Computed values

Within DFT-LDA, ZrNb$_5$C$_4$ (#156) is found to have a mean density of states in a window of roughly ±0.2 eV centred on E$_F$ of 0.604 states/eV per atom. Within vdW-DF, Ti2CuAl (P21/m) (+2.4% uniaxial strain along [100]) is found to have a mean density of states in a window of roughly ±0.2 eV centred on E$_F$ of 0.780 states/eV per atom. CoCr$_2$TiSe$_6$ (#146) was studied in PBEsol+DMFT, where its max. long-lived d moment (PM state) equals 3.178 Bohr magnetons and its largest instantaneous d-electron local moment equals 3.410 Bohr magnetons. TiMnCoGa (#216) (-2.4% biaxial strain in the (001) plane, other dimensions held) was studied in mTASK, where its magnetic moment equals 1.20 μ_B/atom. Au$_4$Hf$_2$Se$_5$S (#6) was studied in TASK, where its CBM effective mass equals 0.25 m_e. Within DFT (PBEsol), CoNiSi (#194) (on the lattice of CoPdSi) is found to have a mean density of states in a window of roughly ±0.2 eV centred on E$_F$ of 0.853 states/eV per atom and a highest spin moment of any atom of 0.000 Bohr magnetons. MnCo$_3$Al$_2$ (#123) was studied in DFT (PBEsol), where its formation enthalpy equals -0.41 eV atom⁻¹. Within HSE06 hybrid DFT, Co4Pd3Mn2 (C2/m) (remark: doubtful: it includes the strain energy of another functional's geometry) is found to have a formation enthalpy of -0.21 eV atom⁻¹. Within GFN1-xTB (tight binding), hcp Sn (P63/mmc) is found to have a bulk modulus B of 185 GPa. In the lab, Sn (β, I41/amd) shows a bulk modulus of 58.2 GPa (293 K). ScPtCuSn (F-43m) was studied in DFT (PBEsol) (remark: without LO-TO splitting), where its highest Γ-point phonon frequency equals 223 cm⁻¹. Ag$_6$Cu (#12) was studied in r2SCAN meta-GGA, where its mean atomic volume equals 16.5 Å^3/atom. Within PET-OMat-S (machine-learned potential), Ga$_3$AlBAs$_5$ (#160) is found to have a bulk modulus B of 68 GPa. NbMoW$_5$ (#8) (-3% biaxial strain in the (001) plane) was studied in r2SCAN meta-GGA, where its lattice parameter along the a axis equals 7.574 angstrom, its b equals 4.371 angstrom, its c equals 7.105 angstrom, its ρ equals 16.74 g/cc, its mean nearest-neighbor separation equals 2.690 angstrom and its minimum first-shell distance around Nb equals 2.701 angstrom. Within SOGGA, HfAlGe (#63) (-0.75% biaxial strain in the (001) plane) is found to have a mean density of states in a window of roughly ±0.2 eV centred on E$_F$ of 0.430 states/eV per atom, a strain energy per atom of 1.034 meV/atom and an average in-plane normal stress (+ tensile, − compressive) of -1.138 GPa. NiCuH$_6$ (#148) was studied in DFT-LDA (remark: doubtful: it includes the strain energy of another functional's geometry), where its formation enthalpy equals 0.13 eV atom⁻¹. Within mTASK, Ti$_4$NiGaN$_2$ (#187) (-0.5% uniaxial strain along [1-100]) is found to have a mean density of states in a window of roughly ±0.2 eV centred on E$_F$ of 0.587 states/eV per atom. Cu3Au-type MnPt$_3$ was studied in SCAN+rVV10, where its mean atomic volume equals 14.4 Å^3/atom. Experiment gives it a volume of 14.80 Å³/atom (diffraction). ordered SrSe$_{0.25}$Te$_{0.75}$ (#65) (-2.4% uniaxial strain along [100]) was studied in DFT (PBEsol), where its calculated VBM–CBM gap equals 1.49 eV. SrCaPb (#62) (+1.2% shear strain between [010] and [001]) was studied in HSE06 hybrid DFT, where its calculated direct band gap equals 0.660 eV. Within DFT-LDA, In$_2$GaPBi$_2$ (#119) is found to have a bulk modulus B of 50 GPa. Within HSE06+BSE, AlB4N5 (I-4m2) is found to have an E$_b$^exc of the direct-exciton ground state of 0.383 eV and a real part of the complex refractive index at 589 nm with excitonic effects of 2.150. Fe5CoNi4 (Cmmm) was studied in EAM (force field), where its bulk modulus B equals 139 GPa. CoPt$_3$Pd$_4$ (#12) (on the lattice of CoPt3Ni4) was studied in DFT (PBEsol), where its calculated VBM–CBM gap equals 0.00 eV. Within r2SCAN+D3(BJ), C$_6$H$_{12}$CuN$_2$O$_8$ (#2) is found to have a lattice parameter along the a axis of 4.765 angstrom, a b of 6.365 angstrom, a c of 8.700 angstrom, a ρ of 1.994 g/cc and a mean nearest-neighbor separation of 1.147 angstrom. Ca$_2$TeF$_2$ (#164) was studied in HSE06 hybrid DFT, where its mean atomic volume equals 21.1 Å^3/atom. Within r2SCAN meta-GGA, InGa3Sb2As2 (P3m1) is found to have a formation enthalpy of -0.25 eV atom⁻¹. Within MS-PBEl, Y$_3$ScGeBiSe$_2$ (#6) is found to have a mean density of states in a window of roughly ±0.2 eV centred on E$_F$ of 0.269 states/eV per atom. Within r2SCAN meta-GGA, Nb$_5$Mo$_3$ (#123) (at 20 GPa) is found to have a relative volume change of -7.806 %. PbSO3 (P21/m) (+1.2% shear strain between [010] and [100]) was studied in LAK, where its CBM effective mass equals 0.69 m_e. Within B3PW91, Ga$_3$AlN$_3$P (#160) (-1.5% biaxial strain in the (0001) plane) is found to have a calculated direct band gap of 1.243 eV. NiPt2PdSi4 (Pm) was studied in DFT (PBEsol), where its mean atomic volume equals 14.1 Å^3/atom. K$_2$SnSeTe (#11) was studied in r2SCAN meta-GGA, where its extinction coefficient κ (λ = 589 nm) equals 0.834, its index of refraction at 193 nm equals 1.352 and its extinction coefficient κ (λ = 193 nm) equals 1.372.